DFT results

[PBEsol] YLiS2 in P2/m, No. 10: average volume per atom = 21 Å³/atom
[PET-OMat-S (machine-learned potential)] Pt2InF8 in C2/m, No. 12, under biaxial strain of +2% in the (010) plane: average volume per atom = 17 Å³/atom
[PET-OMAD-S+D3(BJ) (machine-learned potential)] Sn4GeS4Se6 in P3m1, No. 156 (remark: doubtful: it relaxed to a cell whose proportions differ from the given one's by over 8%): average volume per atom = 22 Å³/atom
[PBEsol+D3(BJ)] LaSF (lanthanum sulfofluoride) in P-6m2, No. 187: average volume per atom = 19 Å³/atom; vs experimental value: LaSF (P4/nmm): volume 19.09 Å³/atom (diffraction)
[PET-OMAD-S (machine-learned potential)] chalcopyrite BeGeAs2: average volume per atom = 20 Å³/atom
[MACE-MPA-0 (machine-learned potential)] Hf3MoAl2 in P-3m1: average volume per atom = 18 Å³/atom
[r2SCAN+rVV10] L10 FePt in P4/mmm, +3% uniaxial strain along [100]: average volume per atom = 14 Å³/atom; vs experimental value: unstrained FePt (P4/mmm): volume 13.80 Å³/atom (diffraction)
[r2SCAN] ZnTe (zinc telluride) in R3m, No. 160: average volume per atom = 29 Å³/atom; vs experimental value: ZnTe (F-43m): volume 28.08 Å³/atom (diffraction)